DFT results

- tin disulfide, freestanding sheet, two monolayers stacked with a 180° twist, sulfur above deeper-lying sulfur: r²SCAN valence band maximum below the vacuum level 7.0 eV
- TiS2, sheet, two layers, turned 180°, S over Ti: DFT-LDA N(E) within ~0.2 eV of EF 0.172 states/eV per atom
- Pb2Cd2Se2TeS (Pm), (1+1) SL: rSCAN (remark: doubtful: it includes the strain energy of another functional's geometry) formation energy from the elements -0.6 eV atom⁻¹
- Sc (Fm-3m): CHGNet 0.3.0 (machine-learned potential) atomic volume 25 Å^3/atom [experiment: volume = 23.41 Å³/atom (diffraction)]
- CoNiGeSi (P21/m), (1+1) SL: DFT-LDA (remark: doubtful: it includes the strain energy of another functional's geometry) formation energy from the elements -0.5 eV atom⁻¹
- TiAu (P-6m2), (1+1) SL: MACE-MPA-0 (machine-learned potential) atomic volume 17 Å^3/atom [experiment: TiAu (Pm-3m): volume = 17.23 Å³/atom (diffraction)]
- SnZnTe2, freestanding sheet, parallel-stacked bilayer with Te in the hollow position: PBEsol+D3 (remark: doubtful) valence band maximum below the vacuum level 5.7 eV
- Fe2MnCoPd2Ni2 (Pmmm), (2+2) SL: GGA-PBEsol atomic volume 12 Å^3/atom
- PtAu (Cmme), 4 + 4 superlattice: GGA-PBEsol density 20.17 g cm⁻³, avg. NN distance rNN 2.739 Å, unit-cell parameter a 2.767 Å, lattice parameter b 4.809 Å, c-axis lattice parameter 19.40 Å, average distance from Au to its 10 nearest neighbors 2.804 Å
- calcium chloride, freestanding sheet, two monolayers stacked with a 180° twist, chlorine above chlorine: PBE+D3(BJ) valence band maximum below the vacuum level 8.1 eV
- InGaSeTe, freestanding sheet, 2L, parallel, top-layer Se over bottom-layer Te: HSE06@PBE (remark: doubtful) valence band maximum below the vacuum level 5.0 eV
- ZrNbCN (Pmm2), (2+2) SL: GGA-PBE N(E) within ~0.4 eV of EF 0.350 states/eV per atom